CN (space group Pnnm), -4.5% biaxial strain in the (010) plane, other dimensions held by r2SCAN (remark: without LO-TO splitting) -> maximum zone-center phonon frequency (no LO-TO splitting) 1509 1/cm; vs expt.: unstrained CN (Pbca): highest zone-centre phonon = 2340 cm⁻¹ (20 K, Raman spectroscopy)
orthorhombic In₃P₂As (space group Imm2) by PBEsol -> shear modulus (VRH average) 30.33 GPa, Hill-averaged Young's modulus 78.39 GPa, ν_VRH 0.292, Vickers hardness predicted by an empirical model 4.579 GPa, speed of sound (longitudinal, polycrystalline) 4.515 km s⁻¹
rhombohedral Zn₂Cu₂MgO₅ (space group R3m) by LDA -> density of states N(E) averaged over approximately EF ± 0.2 eV 0.597 states/eV per atom
cubic AgAuCaLa (space group F4̄3m) by PET-OMat-S (machine-learned potential) -> lowest zone-centre optic mode frequency (negative when imaginary) 45.62 1/cm
tetragonal ZnHf₂La (space group P4/mmm) by PBEsol (remark: doubtful) -> unscreened plasma frequency along c 2.923 eV
orthorhombic Ta₃ZrC₄ (space group Cmmm) by MACE-MPA-0 (machine-learned potential) -> atomic volume 11.6 Å³/atom
Ag2InSnSb2 (space group R3m), -2.25% uniaxial strain along [0001], other dimensions held by PET-OMat-S (machine-learned potential) -> energy relative to the unstrained structure 2.478 meV atom⁻¹, axial stress under uniaxial loading (tensile positive) -1.342 GPa
PdAgAl2 (space group P4/mmm) by HSEsol -> calculated band gap Eg 0.00 eV
B19 AuTi martensite, +1% biaxial strain in the (001) plane by r²SCAN+rVV10 -> magnetic moment 0.57 μ_B/atom
ZnGeS2 (space group R3m), on the lattice of ZnGeSe2 by HSE06 -> calculated lowest direct band-gap energy E_dir 2.133 eV
BaSr2Tl3Sn3H3 (space group R3) by MACE-MPA-0 (machine-learned potential) -> atomic volume 26.0 Å³/atom
tetragonal manganese aluminum (space group P4/mmm), at 10 GPa by MACE-MPA-0 (machine-learned potential) -> atomic volume 12.1 Å³/atom